First-principles data

HSEsol gives AgCu8 in I4/mmm (+2.4% (001) biaxial strain, out-of-plane dimension fixed) a computed bandgap of 0.00 eV.
r²SCAN gives ScSbCo2O6 in R3 (remark: not the ground state) a net magnetization of 0.60 μB per atom.
PBEsol gives TiZn3 in P63/mmc a ρph(300 K) in the ab plane of 31.19 micro-ohm cm, a c-axis resistivity due to electron-phonon scattering at 300 K of 32.68 micro-ohm cm, a dimensionless electron–phonon coupling λel-ph of 0.413 and an electron mean free path (EMFP) at 300 K of 6.099 nm.
r²SCAN+SOC predicts that RuPtAgAl3 in Amm2 (on the lattice of RuPtCuAl3) has a density of states N(E) averaged over approximately EF ± 0.2 eV of 0.431 states/eV per atom.
BEEF-vdW predicts that TiAl3-type VPt3 (+1% equibiaxial strain in (100)) has a net magnetization of 0.19 μB per atom. In experiments on unstrained VPt3 (I4/mmm), the saturation moment per atom is 0.025 μB (4.2 K, high-field magnetization to 150 kOe).
MACE-MPA-0 (machine-learned potential) gives PdCuSbO in P4/nmm (keeping the PdCuAsO lattice) (remark: without LO-TO splitting) a maximum zone-center phonon frequency (no LO-TO splitting) of 561 1/cm.
WC predicts that LiCu3TiTe4 in P-43m (remark: without LO-TO splitting) has a maximum zone-center phonon frequency (no LO-TO splitting) of 343 1/cm.
LDA gives CsLaO2 in R-3m a computed bandgap of 2.42 eV.
HSE06 gives AgCuCdSiSe4 in I-4 (+3.6% uniaxial strain along [110], other dimensions held) a computed bandgap of 1.20 eV.
PBEsol predicts that vacancy-ordered double perovskite Cs2TiBr6 (remark: without LO-TO splitting) has a maximum zone-center phonon frequency (no LO-TO splitting) of 249 1/cm.
r²SCAN predicts that YGa in Cmcm (remark: doubtful) has a ⟨vF⟩ of 2.911 10⁵ m/s.
HISS+SOC predicts that Ga5AlPSb5 in P3m1 (remark: doubtful: the gap is so narrow that the bands may be crossed or inverted) has a computed direct band gap of 0.080 eV.
r²SCAN gives Mg2ScAg in F-43m a heat of formation of -0.15 eV/atom.
PBEsol gives Mg3TaNb2Pt6 in Cmmm a heat of formation of -0.76 eV/atom.
LDA predicts that K4IBrCl2F4 in Amm2 has a volume per atom of 21.1 Å³ per atom.
LDA predicts that CoPSe in Pmn21 has a density of states N(E) averaged over approximately EF ± 0.2 eV of 0.096 states/eV per atom.